Simulation summary

crystal & space group & case & method & result & lab value \\
\hline
Cd4AsPAt2 & I-4 & - & PBEsol & harmonic average of the effective mass of holes over crystal directions 0.104 m_0; Hill-averaged shear modulus G$_{H}$ 10.36 GPa; Young's modulus E in the Hill approximation 28.30 GPa; maximum zone-centre phonon frequency ω$_{max}$ of the modelled cell 342.9 cm-1; Cd$_{2}$PAt–Cd$_{2}$AsAt mixing energy (I-42d endmembers as reference) 0.692 meV per atom; ν (Hill average) 0.366 & - \\
Sr$_{4}$Cd$_{4}$SiGe$_{3}$ & I4mm & using the Ca$_{4}$Cd$_{4}$SiGe$_{3}$ cell parameters & PBEsol & lowest Γ-point phonon frequency excluding acoustic modes (imaginary reported as negative) 70.90 cm-1 & - \\
HfVB$_{4}$ & Pmma & periodic 2/2 multilayer & LDA & volume per atom 9 Å³ per atom & - \\
ZnPbSb2 & No. 122 & - & HSE06 & calculated E$_{gap}$ 0.0 eV & - \\
BaTeI & Immm & - & r2SCAN & ΔH$_{f}$ -1.8 eV/atom & - \\
Al$_{2}$Te$_{2}$BrI & P1 & - & rVV10 & calculated E$_{gap}$ 1.6 eV & - \\
ZrNbN$_{2}$ & C2/m & - & optB86b-vdW & calculated E$_{gap}$ 0.0 eV & - \\
copper aluminum dioxide & R-3m & - & r2SCAN & volume per atom 9 Å³ per atom & volume = 10.04 Å³/atom (diffraction) \\
Zn$_{2}$Sn$_{2}$P$_{3}$Sb & C2 & - & PBEsol & bulk modulus B 65 GPa & - \\
RhCu3 & Cmmm & - & PBEsol & ΔH$_{f}$ 0.0 eV/atom & - \\
MnAg$_{2}$ & P4/nmm & using the TiAg$_{2}$ cell parameters & r2SCAN & electronic density of states near the Fermi level (within about 0.2 eV) 0.505 states/eV per atom; spin polarization near the Fermi level -47.59 %; max. atomic spin moment m$_{s}$ 3.920 Bohr magnetons & - \\
Sr$_{2}$Ca$_{2}$Sb$_{2}$S & I4/mmm & - & PBEsol & C$_{13}$ 14.36 GPa; C$_{33}$ 93.52 GPa; C$_{44}$ 18.88 GPa; ν (Hill average) 0.232; aggregate compressional wave velocity V$_{P}$ 4.388 km s⁻¹; isotropic aggregate V$_{S}$ 2.592 km s⁻¹ & - \\
L12 TiRh$_{3}$ & - & - & vdW-DF3-opt2 & lowest Γ-point phonon frequency excluding acoustic modes (imaginary reported as negative) 169.4 cm-1 & - \\
HfTi3P2 & I4mm & - & PBEsol+DMFT & largest long-lived d-shell local moment in the paramagnetic state 0.158 Bohr magnetons; maximum short-time (τ = 0) d-shell moment 1.633 Bohr magnetons; quasiparticle mass renormalization 1.188 & - \\
Pt4AgTiCu4 & Pmmm & -3% biaxial strain in the (100) plane & r2SCAN & volume per atom 14 Å³ per atom & - \\
Zr$_{3}$PdAu$_{5}$Al$_{3}$ & Imm2 & - & HSEsol+SOC & calculated E$_{gap}$ 0.0 eV & - \\